Computed values

Crystal & Symmetry & Case & Functional & Remark & Result & observed \\
\hline
ilmenite-type NaNbO$_3$ & - & - & WC & - & computed bandgap energy 4.1 eV & NaNbO3 (Pbcm): optical gap = 3.5 eV (at an unstated temperature, by electron energy-loss spectroscopy, on a polycrystal) \\
rhombohedral V$_2$GaC & No. 160 & - & DFT (PBEsol) & - & heat of formation -0.6 eV atom⁻¹ & - \\
CsInBr3 & Imm2 & -4.5% biaxial strain in the (001) plane & DFT (PBEsol) & without LO-TO splitting & highest Γ-point phonon frequency 233 cm-1 & - \\
tetragonal AgMn$_2$GaTe$_4$ & No. 121 & on the lattice of AgZn2GaTe4 & DFT (PBEsol) & - & lowest q = 0 optical phonon frequency ν$_{opt}$ (minus sign if imaginary) 30.60 cm-1 & - \\
cubic Ba$_3$MgO & No. 221 & -2% biaxial strain in the (001) plane & SevenNet-0 (machine-learned potential) & - & strain energy per atom 4.072 meV/atom; ⟨σ$_∥$⟩ (tension positive) -0.935 GPa & - \\
trigonal LaZrCo$_2$Ge$_2$ & No. 164 & - & DFT (PBEsol) & - & heat of formation -0.7 eV atom⁻¹ & - \\
tetragonal AlP & No. 136 & +1.5% uniaxial strain along [001] & GW (G0W0 from r²SCAN) & - & computed E$_g$ (direct) 2.650 eV & unstrained AlP (zincblende, F-43m): smallest direct gap = 3.63 eV (at zone centre, extrapolated to 0 K) \\
monoclinic Cd$_4$Se$_3$Te & No. 6 & - & PET-OMat-S+D3(BJ) (machine-learned potential) & - & heat of formation -0.5 eV atom⁻¹ & - \\
trigonal TiPt$_2$S$_2$Se$_4$ & No. 156 & -1.5% biaxial strain in the (0001) plane, other dimensions held & GFN1-xTB (tight binding) & doubtful: it relaxed to a cell whose proportions differ from the given one's by over 8% & lowest q = 0 optical phonon frequency ν$_{opt}$ (minus sign if imaginary) -47.43 cm-1 & - \\
cubic ScRu$_3$C & No. 221 & - & r2SCAN meta-GGA & - & heat of formation -0.3 eV atom⁻¹ & - \\
rhombohedral Co$_2$NiAl$_2$ & No. 160 & - & DFT (PBEsol) & - & heat of formation -0.4 eV atom⁻¹ & - \\
In2Al2N3Sb & Pm & - & DFT (PBEsol) & - & electronic DOS in a window of about ±0.4 eV centered on the Fermi energy 0.184 states/eV per atom; Γ-point frequency of the computational cell's topmost phonon branch 697.6 cm-1 & - \\